Computed values

TaCu (space group R-3m, #166) by PBE => volume per atom 15.7 Å³ per atom
Hg2SSe (space group P3m1), -2.25% biaxial strain in the (0001) plane by PET-OMat-S (machine-learned potential) => volume per atom 28.1 Å³ per atom
VWN2 (space group Pmn2_1, #31), ε_biax = +1.5% in the (001) plane by r2SCAN => longest V–neighbour distance in the first coordination sphere 1.995 Å, strain perpendicular to the (001) plane -1.629 %
rock-salt AgCl by PET-OMAD-S (machine-learned potential) => volume per atom 20.2 Å³ per atom; vs measured: volume 21.33 Å³/atom (diffraction)
PtPdF8 (space group C2), +0.5% uniaxial strain along [100] by PBEsol (remark: doubtful: the k-points may have missed a band edge, or a crossing of bands) => average electron effective mass 3.51 m₀
Pb3S2Se (space group P-3m1, #164) by PBEsol => lowest zone-centre optic mode frequency (negative when imaginary) 45.40 cm^-1
ordered Ge0.1Si0.9 (space group I-4, #82), ε_biax = -2.4% in the (001) plane by PBEsol => volume per atom 19.7 Å³ per atom
ordered Sn0.5Si0.5O2 (space group Cmmm, #65), [100] axis strained uniaxially by +0.8% by CHGNet 0.3.0 (machine-learned potential) => volume per atom 10.2 Å³ per atom
CGeSi4 (space group Imm2, #44) by PBEsol => lowest zone-centre optic mode frequency (negative when imaginary) 100.1 cm^-1
Li2FeNiO4 (space group I-4m2, #119), ε_biax = -1.6% in the (110) plane by vdW-DF-cx => magnetization M 0.40 Bohr magnetons per atom
TiVO4 (space group I-4m2), started as Imm2 by LDA (remark: doubtful: it includes the strain energy of another functional's geometry) => ΔE (vs. P-421m phase) 26.26 meV per atom
paratellurite (TeO2), [110] axis strained uniaxially by -1.2% by r2SCAN => harmonic average of the effective mass of holes over crystal directions 2.099 m₀, energy difference ΔE with respect to the unstrained lattice 0.914 meV per atom, stress along the uniaxial loading direction (positive for tension) -1.328 GPa
Mg5Ge3O8 (space group Cm), at 1 GPa by LDA (remark: doubtful: the cell isn't fully relaxed) => harmonic average of the effective mass of holes over crystal directions 2.310 m₀
Al4C2Ge (space group R3m, #160), under 4 GPa pressure by LDA => mean density of states in a window of roughly ±0.2 eV centred on EF 0.251 states/eV per atom
LuCoSn4 (space group Cmmm, #65) by PBE => volume per atom 22.9 Å³ per atom
ordered Ga1.5Al0.5O3 (space group Cm, #8), [010] axis strained uniaxially by -1% by PBEsol => theoretical lowest direct band-gap energy E_dir 2.720 eV; vs measured: Ga1.5Al0.5O3 (alloy, monoclinic beta, C2/m): band gap 5.15 eV (film, XPS energy loss onset)
ordered MgS0.5Se0.25Te0.25 (space group Imma, #74), Imma ordering, 46% unlike pairs by PBEsol => formation energy per atom -1.20 eV per atom
AlB2N2P (space group Cm) by PW91 => theoretical lowest direct band-gap energy E_dir 1.609 eV
elpasolite Cs2NaYCl6 by PBEsol (remark: doubtful) => harmonic average of the effective mass of holes over crystal directions 1.734 m₀
delafossite AgAlO2 (space group R-3m) by PBEsol+D3 => theoretical lowest direct band-gap energy E_dir 2.875 eV
NbWTi2O8 (space group Pm), -1.5% biaxial strain in the (001) plane by LDA => volume per atom 10.5 Å³ per atom
GaSbSeTe2 (space group R3m, #160) by PBE+D3(BJ) => volumetric mass density 6.466 g/cm3, mean distance to the closest neighbouring atom 2.845 Å, unit cell dimension a 4.051 Å, lattice parameter c 28.49 Å, Ga-site bond length averaged over the 6 nearest neighbours 2.791 Å
MoCo3 (space group P-6m2, #187) by PBE => formation energy per atom 0.18 eV per atom; vs measured: MoCo3 (P63/mmc): formation enthalpy -21.2 kJ/mol (298 K, solid-electrolyte emf data)
CdSnO2 (space group P4/nmm, #129), under 1 GPa pressure by r2SCAN+D3(BJ) => unit cell dimension a 3.997 Å, lattice parameter c 7.774 Å, volumetric mass density 7.034 g/cm3, mean distance to the closest neighbouring atom 2.221 Å, shortest Cd–neighbor distance in the first coordination shell 2.205 Å, longest Cd–neighbour distance in the first coordination sphere 2.205 Å